formula	space group	case	method	remark	volume per atom [Å³/atom]	observed
t-hafnium dioxide	-	-	DFT-PBE	-	11.3	HfO2 (P21/c): volume 11.53 Å³/atom (diffraction)
Pd3CoB4	Pm, #6	-	DFT-PBEsol	-	9.6	-
Pb2ZrNbO6	P4/mmm, #123	-	MACE-MPA-0 (machine-learned potential)	-	14.4	-
BaTiO2S	P4/mmm, #123	-	MACE-MPA-0+D3(BJ) (machine-learned potential)	-	16.0	-
Mg2ZrTiO6	I4mm, #107	at 5 GPa	DFT-PBE	-	12.9	-
In2Al3P5	R3m	-	PET-OMat-S (machine-learned potential)	-	23.0	-
Si2TiO6	I4/mmm	-	DFT-PBEsol	-	8.3	-
GaAl3Sb4	P-4m2	-	DFT (LDA)	-	28.6	-
Cs6Cr2O5	Cm, #8	-0.5% uniaxial deformation along [100]	DFT-PBE	-	27.1	-
InGaTe3	P63/mmc, #194	-	PBE+D3	-	32.6	-
Sn2GeSi	Cm	+0.8% uniaxial strain along [100]	DFT-PBE	-	28.9	-
GeZr2TiO8	C2/m	-	DFT-PBEsol	-	11.3	-
Sn2GeSiO6	R3, #146	-	SevenNet-l3i5 (machine-learned potential)	-	14.9	-
PdNi3Si4	Pm, #6	+1.2% uniaxial deformation along [001]	PET-OMat-S (machine-learned potential)	-	12.9	-
InGa3O6	Cm, #8	-	PBEsol+D3(BJ)	-	11.4	-
Sn3SiC4	P-43m, #215	-	PET-OMat-S (machine-learned potential)	-	14.7	-
Sr4ScNbSe8	C2/m, #12	-	DFT-PBE	-	29.4	-
fcc elemental silver	-	at 1.5 GPa	DFT-PBEsol	-	16.4	Ag (Fm-3m) at ambient pressure: volume 17.06 Å³/atom (diffraction)
Ga2AlAs3	C2221, #20	-	GFN1-xTB (tight binding)	-	23.2	-
BaIn2Al2	Imm2, #44	-	SevenNet-l3i5 (machine-learned potential)	-	27.2	-
Mg2SnGeO6	R3, #146	-	PET-OMat-S (machine-learned potential)	-	10.7	-
HfTi3O8	I-42m, #121	-	PET-MAD-S 1.6 (machine-learned potential)	-	10.2	-
Ga2AlBN4	Pm, #6	-	MACE-MPA-0 (machine-learned potential)	-	9.8	-
orthorhombic Tl2201	Cmce, #64	(001) in-plane biaxial strain of -1.6%	PET-MAD-S 1.6 (machine-learned potential)	-	15.7	unstrained Tl2Ba2CuO6 (Cmce): volume 15.87 Å³/atom (diffraction)
Tl2BC2	I4/mmm	-	PET-MAD-S 1.6 (machine-learned potential)	-	15.4	-
C15 LaNi2	-	(111) in-plane biaxial strain of +1.5%	MACE-MPA-0 (machine-learned potential)	-	16.8	unstrained LaNi2 (Fd-3m): volume 16.29 Å³/atom (diffraction)
vanadium mononitride	Fm-3m, #225	-	CHGNet 0.3.0 (machine-learned potential)	-	8.8	volume 8.82 Å³/atom (293 K, diffraction)
rock-salt titanium monocarbide	Fm-3m, #225	at 5 GPa	GFN1-xTB (tight binding)	-	9.6	TiC (Fm-3m) at ambient pressure: volume 10.13 Å³/atom (diffraction)
B2 CoTi	-	-	DFT (LDA)	doubtful	12.2	-
Hf2ZrO6	Immm, #71	-	PET-OMAD-S (machine-learned potential)	-	10.7	-
LaB6	Pm-3m	at 10 GPa	DFT-PBE	-	9.7	LaB6 (Pm-3m) at ambient pressure: volume 10.26 Å³/atom (diffraction)
Ti2CO	R-3m	+2% biaxial strain in the (11-20) plane	MACE-MPA-0 (machine-learned potential)	-	10.4	-